Computed values

W3VSi5 (space group Imm2) was studied in DFT (PBEsol), where its net magnetic moment μ equals 0.1 μB/atom.
Mn2PBr (space group R3m) was studied in DFT (PBE) (remark: not the ground state), where its net magnetic moment μ equals 2.3 μB/atom.
orthorhombic Rb4MnPd3F12 (space group Cmmm) was studied in PBE+U, where its net magnetic moment μ equals 0.2 μB/atom.
tetragonal distrontium rhodate (Sr2RhO4) (space group I4/mmm) was studied in r2SCAN meta-GGA, where its net magnetic moment μ equals 0.2 μB/atom.
orthorhombic HfVO4 (space group Cmmm) (uniaxial strain ∥ [001]: +2.25%) was studied in r2SCAN meta-GGA, where its net magnetic moment μ equals 0.2 μB/atom.
nickel (Ni) was studied in DFT-LDA, where its net magnetic moment μ equals 0.7 μB/atom. Measurements on it find a saturation moment per atom of 0.6 μB (fcc).
Within PBE+U, triclinic PbFeMoO5 (space group P-1) is found to have a net magnetic moment μ of 0.5 μB/atom.
Within AM05, orthorhombic CoPt2Ni (space group Pmmm) is found to have a net magnetic moment μ of 0.8 μB/atom.
Within MS2, rhombohedral CePb2TaO6 (space group R3) is found to have a net magnetic moment μ of 0.1 μB/atom.
Within DFT (PBEsol), monoclinic V2TaNbO8 (space group C2/m) (uniaxial strain ∥ [100]: +3%) is found to have a net magnetic moment μ of 0.3 μB/atom.
Within DFT (PBE), monoclinic CuCdZn4O6 (space group Cm) is found to have a net magnetic moment μ of 0.1 μB/atom.
Within r2SCAN0, tetragonal Ta2VO6 (space group P4_2/mnm) (alternating spin-up and spin-down (001) planes) is found to have a net magnetic moment μ of 0.0 μB/atom.
monoclinic HfTiV2O8 (space group Pm) (+2.4% (010) biaxial strain) was studied in DFT (PBE), where its net magnetic moment μ equals 0.2 μB/atom.
Within r2SCAN meta-GGA, hexagonal Tl6FeO4 (space group P6_3mc) is found to have a net magnetic moment μ of 0.4 μB/atom.
L10 NiFe (space group P4/mmm) (+2% uniaxial strain along [001]) was studied in revPBE, where its net magnetic moment μ equals 1.7 μB/atom. As measured, unstrained Fe0.5Ni0.5 (alloy, Fm-3m) has a saturation moment per atom of 1.69 μB (experimental value quoted from Swartzendruber et al.).
Co6HgSn (space group R-3m) was studied in DFT (PBEsol), where its net magnetic moment μ equals 1.0 μB/atom.
tetragonal Na6CoO4 (space group P4_2/nmc) was studied in PBE+U, where its net magnetic moment μ equals 0.3 μB/atom.
tetragonal Fe5B2Ge (space group I4/mcm) was studied in DFT (PBE), where its net magnetic moment μ equals 1.2 μB/atom.
Within r2SCAN meta-GGA, monoclinic LiVOF3 (space group P2_1) is found to have a net magnetic moment μ of 0.2 μB/atom.
CuVOTe (space group P4/nmm) was studied in PBE+U, where its net magnetic moment μ equals 0.5 μB/atom.
Within DFT (PBE), cubic cobalt (Co) (space group Fm-3m) is found to have a net magnetic moment μ of 1.6 μB/atom. Experimentally, Co (Fm-3m) has a saturation moment per atom of 1.7 μB (fcc, bulk phase value).
Within DFT (PBEsol), orthorhombic RuNbO4 (space group Cmmm) (+2% (001) biaxial strain) is found to have a net magnetic moment μ of 0.2 μB/atom.
Within DFT (PBEsol), orthorhombic Fe2AlO4 (space group Imma) (remark: not the ground state; doubtful: the run may have ended in a false, metastable or unconverged electronic or spin state) is found to have a net magnetic moment μ of 1.3 μB/atom.
Within r2SCAN meta-GGA, LiInMn4O10 (space group Pm) is found to have a net magnetic moment μ of 0.8 μB/atom.